DFT results

- tetragonal Mg-Au-Ag compound Mg2AuAg in P4/mmm: PET-OMAD-S (machine-learned potential) (remark: without LO-TO splitting) ω_max(Γ) 262 cm⁻¹
- orthorhombic TiNbSiGe in Pmm2: r2SCAN-L formation enthalpy -0.30 eV per atom
- tetragonal Ca-Y-Sn compound CaYSn2 in P4/mmm: DFT-r2SCAN cell volume per atom 27.2 Å3/atom
- PbSr3S4 in P4/mmm: DFT-r2SCAN min. optical phonon freq. at Γ (imag. as negative) 15.30 cm⁻¹
- cubic Fe-Co-Ga compound FeCo2Ga in Fm-3m: TPSS formation enthalpy -0.29 eV per atom; vs expt.: formation enthalpy -103 kJ/mol, or -0.267 eV per atom (give or take 0.027, at 298 K, by direct synthesis calorimetry)
- tetragonal ordered TaVGe0.5Si0.5 in P4mm: PET-MAD-S 1.6 (machine-learned potential) formation enthalpy -0.54 eV per atom
- rhombohedral ordered In0.2Ga0.8P0.2As0.8 in R3m, (0001) biaxial strain, ε = +1.5%: DFT-r2SCAN (remark: without LO-TO splitting) ω_max(Γ) 359 cm⁻¹
- TiNb2Mo3 in Cmm2: DFT-r2SCAN longest Mo bond length in the first coordination shell 3.224 angstrom
- monoclinic silver cadmium scandium selenide (AgCdScSe3) in Cm: DFT-r2SCAN (remark: without LO-TO splitting) ω_max(Γ) 291 cm⁻¹
- monoclinic Nb-Pt-Cu-Ni compound Nb6Pt3CuNi2 in C2/m, pressure: 10 GPa: DFT-r2SCAN min. optical phonon freq. at Γ (imag. as negative) 92.82 cm⁻¹
- tetragonal Sc-Ta-Ga compound ScTaGa in P4/nmm: SG4 cell volume per atom 19.0 Å3/atom
- tetragonal Sr2CuInO3Te in P4/nmm: DFT-HSE06 (remark: without LO-TO splitting) ω_max(Γ) 626 cm⁻¹